Within MACE-MPA-0 (machine-learned potential), KO6YZr2 in P4/mmm is found to have an average volume per atom of 14.2 Å3/atom. Within MACE-MPA-0 (machine-learned potential), Al4CoPt in I422 (remark: without LO-TO splitting) is found to have a highest Γ-point phonon frequency of 325 cm-1. Within SCAN, SZO (SrZrO3) in Pm-3m (in the unit cell of SrTiO3) is found to have a computed minimum direct band gap of 4.260 eV. In experiments on unstrained InN (P63mc), the volume is 15.39 Å³/atom (diffraction). indium nitride (InN) (-1% (10-10) biaxial strain) was studied in PBE, where its average volume per atom equals 15.9 Å3/atom. PtTaTiZn in P4mm was studied in PBEsol, where its average volume per atom equals 15.6 Å3/atom. Within PBEsol, CoCu5Sn6 in P-3m1 (-2% axial strain in the [1-100] direction) is found to have a mean density of states in a window of roughly ±0.4 eV centred on EF of 0.424 states/eV per atom, an energy relative to the unstrained structure of 1.885 meV/atom and a stress along the uniaxial loading direction (positive for tension) of -1.779 GPa. Ga2NV3 in P4132 was studied in TPSS, where its mean density of states in a window of roughly ±0.4 eV centred on EF equals 0.611 states/eV per atom. In experiments on TiO2 (phase not stated), the formation enthalpy is -944.7 kJ/mol (298 K). TiO2 in P3121 was studied in SevenNet-l3i5 (machine-learned potential), where its formation energy from the elements equals -3.01 eV/atom. Within WC, As2Cl2NbV in P2/m (+3% (010) biaxial strain) is found to have a magnetization M of 0.00 μ_B/atom. 2H-silicon carbide in P63mc (-1% axial strain in the [0001] direction) was studied in MACE-MPA-0+D3(BJ) (machine-learned potential), where its energy relative to the unstrained structure equals 2.074 meV/atom and its stress along the uniaxial loading direction (positive for tension) equals -6.531 GPa. Within r2SCAN, Al5Cu3Pt2 in P4/mmm is found to have a formation energy from the elements of -0.52 eV/atom. Within LDA, TaP in I41md (-4.5% uniaxial strain along [100]) is found to have an average volume per atom of 15.1 Å3/atom. Cd3Mg2S4Se in R3m was studied in PET-OMat-S (machine-learned potential), where its c44 equals 15.43 GPa, its νH equals 0.346, its isotropic aggregate VP equals 4.432 km/s, its polycrystalline transverse sound velocity equals 2.149 km/s and its Debye temperature from elastic wave velocities equals 243.8 K. Within WC, BiO10TaV2 in Pm (at a pressure of 6 GPa) is found to have a computed minimum direct band gap of 1.074 eV. HfW2Mo3C6 in P3m1 was studied in MACE-MPA-0 (machine-learned potential), where its average volume per atom equals 10.7 Å3/atom. Within revPBE, As2Ba2Mn3O2 in I-4m2 (-3% axial strain in the [110] direction) (remark: doubtful) is found to have a spin polarization around the Fermi energy of -55.61 %. Cd4Mg3SeTe6 in Cm (+2% equibiaxial strain in (001), other strain components zero) was studied in PET-OMat-S (machine-learned potential), where its energy relative to the unstrained structure equals 6.548 meV/atom and its mean in-plane stress σ∥ (positive = tensile) equals 1.456 GPa. Hg2SSe2TeZn2 in P3m1 was studied in r2SCAN, where its average volume per atom equals 26.5 Å3/atom. In the lab, ZrSe2 (P-3m1) shows a band gap of 1.12 eV (single crystal, optical absorption). Within GFN1-xTB (tight binding), zirconium diselenide (ZrSe2) in I41/amd is found to have a computed Eg of 0.48 eV. A 2D slab of zirconium nitride bromide (ZrNBr) (isotropic in-plane strain of -2%) was studied in LDA (remark: without LO-TO splitting), where its highest Γ-point phonon frequency equals 708 cm-1. Within SevenNet-l3i5 (machine-learned potential), ordered In0.5Ga0.5Te in I4/mcm (at 4 GPa, starting from the I4/mcm structure) is found to have an enthalpy relative to the I222 phase of -49.27 meV/atom. AgScPBr in R3m was studied in r2SCAN, where its formation energy from the elements equals -1.10 eV/atom. In experiments on PtS2 (P-3m1), the highest zone-centre phonon is 343 cm⁻¹ (film, Raman). platinum disulfide (PtS2) in P-3m1 was studied in r2SCAN+rVV10 (remark: doubtful: it relaxed to a cell whose proportions differ from the given one's by over 8%; without LO-TO splitting), where its highest Γ-point phonon frequency equals 344 cm-1. Within PBE, TiPtSe2Te2 in Pm (remark: doubtful: it includes the strain energy of another functional's geometry) is found to have a formation energy from the elements of -0.56 eV/atom. Within r2SCAN, IrCu2Al6 in P2/m (at 8 GPa) is found to have a first-shell Al bond distance (max.) of 2.931 Å and a relative volume change of -5.870 %. ordered Ge0.375Si0.625 in P3m1 was studied in GW (G0W0 from PBE), where its computed minimum direct band gap equals 0.919 eV. AlGa3La2Ni2 in Amm2 (-1.5% (010) biaxial strain) was studied in r2SCAN+rVV10, where its mean density of states in a window of roughly ±0.2 eV centred on EF equals 0.606 states/eV per atom, its energy relative to the unstrained structure equals 6.077 meV/atom and its mean in-plane stress σ∥ (positive = tensile) equals -3.222 GPa. MoN3W2 in P3m1 (+1% (0001) biaxial strain) was studied in AM05, where its average volume per atom equals 11.7 Å3/atom. Al2PAs in P-4m2 was studied in PBEsol, where its average volume per atom equals 21.9 Å3/atom. Within WC, ordered Cs0.5Rb0.5H in R-3m (remark: doubtful) is found to have a reciprocal of the direction-averaged inverse hole effective mass of 0.780 m0. tantalum ditelluride (TaTe2) in P63/mmc was studied in r2SCAN+rVV10, where its mean density of states in a window of roughly ±0.2 eV centred on EF equals 0.884 states/eV per atom. When unstrained Ge2As2Te5 (trigonal, P-3m1) is measured, a = 4.084, c = 17.01 Å and the density is 6.3 g/cm³ (X-ray density). Within rev-vdW-DF2, Ge2As2Te5 in P-3m1 (-0.5% uniaxial strain along [11-20]) is found to have a cell length a of 4.151 Å, a c-axis lattice parameter of 16.68 Å, a ρ_calc of 6.247 g/cc, a mean NN distance of 2.912 Å, a shortest Ge–neighbor distance in the first coordination shell of 2.950 Å and a first-shell Ge bond distance (max.) of 2.984 Å.